Simulation summary

Experimentally, Sr1 Tl1 (Pm-3m) has a volume of 32.58 Å³/atom (diffraction). We ran PBEsol on cubic Sr1 Tl1 (Pm3̄m) and found that its atomic volume is 33 A^3/atom. In experiments on O1 Zn1 (F-43m), a = 4.463 Å (zinc blende). In experiments on O1 Zn1 (zincite, P63mc), the density is 5.61 g/cm³. We ran rev-vdW-DF2 on cubic O1 Zn1 (F4̄3m) and found that its crystal density is 5.574 g/cm^3, its mean NN distance is 1.989 angstrom, its unit-cell edge length a is 4.594 angstrom and its closest interatomic contact involving zinc is 1.989 angstrom. We ran PBE on trigonal Al2 As3 Ga1 (P3m1) (in the unit cell of GaAl₂P₃) and found that its G_Hill is 40.89 GPa, its isotropic Young's modulus in the Voigt–Reuss–Hill (VRH) scheme is 109.0 GPa, its C11 is 173.4 GPa, its C12 is 81.60 GPa and its C13 is 71.59 GPa. Experiment gives Cu (Fm-3m) a volume of 11.81 Å³/atom (diffraction). We ran revPBE on fcc Cu and found that its atomic volume is 12 A^3/atom. When orthorhombic Ge4 Si1 Sn1 (Imm2) (+2% biaxial strain in (001), no Poisson relaxation) is calculated with PBE (remark: doubtful), the E(ε) − E(0) is 7.831 meV/atom. We ran rVV10 on hexagonal Nb1 S4 Sn1 (P6̄m2) and found that its atomic volume is 22 A^3/atom. We ran LDA on tetragonal Al2 As1 Sb1 (P4̄m2) and found that its compression modulus is 64 GPa. Experiment gives InGaO3 (P63/mmc) a volume of 11.42 Å³/atom (diffraction). When hexagonal InGaO₃ is calculated with PBEsol, the atomic volume is 12 A^3/atom. When rhombohedral Hg1 S2 Zn1 (R3m) (in the unit cell of CdZnS₂) is calculated with PBEsol, the C33 is 124.6 GPa, the C44 is 20.07 GPa, the Poisson's ratio from the Hill-averaged bulk and shear moduli is 0.360, the speed of sound (longitudinal, polycrystalline) is 4.003 km/s, the isotropic aggregate VS is 1.871 km/s and the ΘD (elastic) is 224.1 K. When monoclinic Al7 Ga1 P8 (Pm) (uniaxial strain ∥ [010]: +1%) is calculated with r2SCAN, the atomic volume is 21 A^3/atom. When rhombohedral Li2 Nb1 O6 Ta1 (R3) (biaxially strained by +1.5% in the (0001) plane) is calculated with MACE-MPA-0 (machine-learned potential), the atomic volume is 11 A^3/atom. As measured, Y2Si2O7 (P21/c) has a density of 4.04 g/cm³ (γ, theoretical (X-ray) density). We ran PBEsol on γ-Y2Si2O7 (P21/c) and found that its crystal density is 4.073 g/cm^3, its mean NN distance is 1.746 angstrom, its unit-cell edge length a is 4.710 angstrom, its unit-cell edge length b is 10.81 angstrom, its cell length c is 5.569 angstrom and its angle β between the conventional lattice vectors a and c is 95.99 °. We ran PBE on rhombohedral As1 In1 Ni2 O6 (R3) and found that its largest atomic spin magnetic moment is 1.431 Bohr magnetons. When CsCl-type NiAl (uniaxial strain ∥ [110]: -2%) is calculated with PBE, the near-Fermi-level density of states (DOS, window half-width ≈ 0.2 eV) is 0.424 states/eV per atom, the mean Fermi velocity ⟨vF⟩ is 6.896 10⁵ m/s, the E(ε) − E(0) is 3.581 meV/atom and the σ_uniaxial (tensile > 0) is -4.297 GPa. We ran RPBE on rhombohedral BiAlO3 (R3c) and found that its electron band mass is 0.42 m_0. When trigonal Cu2 Na1 O12 V6 (P3̄) is calculated with PBE+U, the calculated lowest unoccupied minus highest occupied band energy on the Brillouin-zone sampling grid (can exceed the band gap, 0 if smaller than 0.1 eV) is 0.00 eV. We ran PBEsol on rhombohedral Al2 As1 P1 (R3m) (pressurized to 3 GPa) and found that its unit-cell edge length a is 3.895 angstrom, its cell length c is 19.09 angstrom, its crystal density is 3.174 g/cm^3, its mean NN distance is 2.365 angstrom, its minimum distance from P to its nearest neighbors is 2.344 angstrom and its largest P–ligand distance in the first coordination shell is 2.367 angstrom. We ran PBE on rhombohedral Cd4 Se1 Te3 (R3m) (pressurized to 4 GPa) and found that its atomic volume is 32 A^3/atom. We ran rev-vdW-DF2 on orthorhombic N2 Nb1 V1 (Imm2) (remark: doubtful: it includes the strain energy of another functional's geometry) and found that its ΔE vs. Pmm2 order is -18.62 meV/atom. In the lab, LiNbO3 (R3c) shows a band gap of 4.19 eV (ultraviolet reflectivity). When paraelectric LiNbO3 (R-3c) is calculated with HSE06+D3(BJ), the calculated band gap Eg is 4.0 eV. When zinc-blende BeS is calculated with r2SCAN, the hole effective mass (harmonic mean over directions) is 0.467 m_0. We ran PBE+U on Mn2Fe2Nb2O9 (P-3c1) and found that its net spin moment is 1.2 μ_B/atom. When tetragonal Rb3 Sb1 Se4 (I4̄2m) is calculated with PET-OMat-S (machine-learned potential), the C44 is 2.18 GPa, the Poisson's ratio from the Hill-averaged bulk and shear moduli is 0.420, the speed of sound (longitudinal, polycrystalline) is 2.220 km/s, the isotropic aggregate VS is 0.822 km/s and the ΘD (elastic) is 76.06 K. In the lab, PtBi2 (P31m) shows a = 6.571, c = 6.159 Å (trigonal layered, single crystal). In the lab, PtBi2 (pyrite, Pa-3) shows a density of 13.526 g/cm³ (298 K). We ran PBE on γ-PtBi₂ and found that its unit-cell edge length a is 6.689 angstrom, its cell length c is 6.309 angstrom, its crystal density is 12.49 g/cm^3, its mean NN distance is 2.817 angstrom, its minimum distance from Bi to its nearest neighbors is 2.771 angstrom and its largest Bi–ligand distance in the first coordination shell is 2.870 angstrom.